DFT results

Formula	Symmetry	Case	Functional	Remark	Result	experiment
GeSi5	Pmma, #51	under 4.5 GPa pressure	SevenNet-0 (machine-learned potential)	-	volume 20 Å³ per atom	-
manganese zinc nitride Mn2Zn2N	Cmmm, #65	-	PBEsol	not the ground state	density of states within about 0.2 eV of the Fermi level 0.741 states/eV per atom; spin polarisation near the Fermi level -45.33 %; largest spin moment on one atom 1.735 μB	-
ordered Mg0.5Zn0.5Se	P3m1, #156	+0.75% strain applied along the [0001] axis	SevenNet-l3i5 (machine-learned potential)	-	energy relative to the unstrained cell 0.310 meV/atom; uniaxial stress, positive in tension 0.524 GPa	-
yttrium scandium nitride YSc4N5	I4/m, #87	-	r²SCAN	without LO-TO splitting	top optical phonon 578 cm⁻¹	-
ordered Sn0.125Si0.875C	P3m1, #156	-	GLLB-SC	-	calculated smallest direct gap 3.046 eV	-
InGaPSb	R3m	-	optB88-vdW	-	shear modulus (Hill average) 28.59 GPa; Young's modulus (Hill average) 72.30 GPa; elastic constant C11 95.61 GPa; elastic constant C12 32.94 GPa; elastic constant C13 25.49 GPa; elastic constant C33 101.5 GPa	-
lead bromide PbBr2	P6_3mc, #186	-	LDA	-	volume 33 Å³ per atom	PbBr2 (Pnma): volume = 30.34 Å³/atom (diffraction)
AlSi2NbO8	I-4m2, #119	-	r²SCAN	-	calculated band gap 3.6 eV	-
scandium bismuth aluminum oxide ScBi2AlO6	R3, #146	-	MS2	-	calculated band gap 1.9 eV	-
ordered Ta0.5Nb0.5O2	P2_1/c, #14	+3% strain applied along the [100] axis	r²SCAN	-	density of states within about 0.4 eV of the Fermi level 0.397 states/eV per atom; energy relative to the unstrained cell 6.744 meV/atom; uniaxial stress, positive in tension 6.298 GPa	-
lithium aluminum nitride Li3AlN2	I4_1/amd, #141	-	PBE	-	volume 11 Å³ per atom	Li3AlN2 (Ia-3): volume = 8.87 Å³/atom (diffraction)
CuAu-ordered Al0.5In0.5As	P-4m2, #115	+1.2% (001) biaxial strain	MACE-MPA-0 (machine-learned potential)	-	energy relative to the unstrained cell 1.496 meV/atom; mean in-plane stress, positive in tension 0.755 GPa	-
Bi3Te2Se	P-3m1	-	HSE06	doubtful: the step to a band edge, which was taken from another method's bands, may not hold here	calculated band gap 0.0 eV	-
Sn2GeTe3	P-3m1, #164	under biaxial strain of +2% in the (0001) plane, other dimensions fixed	MS2	-	energy relative to the unstrained cell 6.584 meV/atom; mean in-plane stress, positive in tension 1.771 GPa	-
CaIrO3	Cmcm	at 12 GPa	optB88-vdW	doubtful	density of states within about 0.2 eV of the Fermi level 0.647 states/eV per atom; largest spin moment on one atom 0.001 μB	-
TiNbRh4	F-43m	-	LDA	doubtful: it includes the strain energy of another functional's geometry	energy of formation -0.3 eV per atom	-